Calculations on Ga3AlSe3S [P3m1] (-1.5% biaxial strain in the (0001) plane) with LDA yield a computed band gap of 1.28 eV.

Calculations on NbP [Pnma] with rev-vdW-DF2 yield a computed band gap of 0.00 eV. Experimentally, NbP (I41md) has a band gap of 0 eV (a metal, no gap).

With mBEEF, we obtain for ZnRhSi2 [P4/nmm] (+4.5% uniaxial strain along [010]) a computed band gap of 0.00 eV.

With LDA, we obtain for monoclinic Ga2O3 a computed band gap of 2.17 eV. As measured, it has a band gap of 4.9 eV (bulk).

With HSE06, we obtain for Fe2As2O7 [P2_1/c] (on the lattice of Fe2P2O7) (remark: doubtful) a computed band gap of 1.51 eV.

With r2SCAN+rVV10, we obtain for C16H10HgN4S4 [C2] (-2.4% biaxial strain in the (001) plane) a computed band gap of 2.70 eV.

Calculations on SrLaCuS3 [Cmcm] (+1.6% uniaxial strain along [010], other dimensions held) with HSE06 yield a computed band gap of 2.35 eV. In the lab, unstrained SrLaCuS3 (alloy, Pnma) shows a band gap of 1.86 eV (diffuse reflectance).

With HSE06, we obtain for Al4P3Bi [I-42m] (on the lattice of Ga4P3Bi) a computed band gap of 1.37 eV.

Calculations on Pd3Co intermetallic [P6_3/mmc] (+1.5% biaxial strain in the (0001) plane, other dimensions held) with PBEsol yield a computed band gap of 0.00 eV.

Calculations on orthorhombic WO3 [Pbcn] with TASK yield a computed band gap of 2.31 eV. In experiments on WO3 (monoclinic, P21/c), the band gap is 2.8 eV.

Calculations on In4NAs3 [P3m1] (+1% uniaxial strain along [0001]) with r2SCAN yield a computed band gap of 0.00 eV.

With HSEsol, we obtain for AlSe2 (aluminum selenide) [Pa-3] a computed band gap of 0.00 eV.

Calculations on Ga2SbP [Pmc21] (on the lattice of Ga2AsP) with evGW0@r2SCAN yield a computed band gap of 1.12 eV.

With HSE06, we obtain for ferroelectric LiTaO3 [R3c] (+2% uniaxial strain along [1-100], other dimensions held) a computed band gap of 5.21 eV. Experiment gives unstrained LiTaO3 (R3c) a band gap of 4.8 eV (powder, UV-vis diffuse reflectance).

Calculations on MgPb3S4 (magnesium lead sulfide) [C2/m] with rSCAN yield a computed band gap of 1.03 eV.

Calculations on Hf3GaN2 (hafnium gallium nitride) [Immm] with LDA yield a computed band gap of 0.00 eV.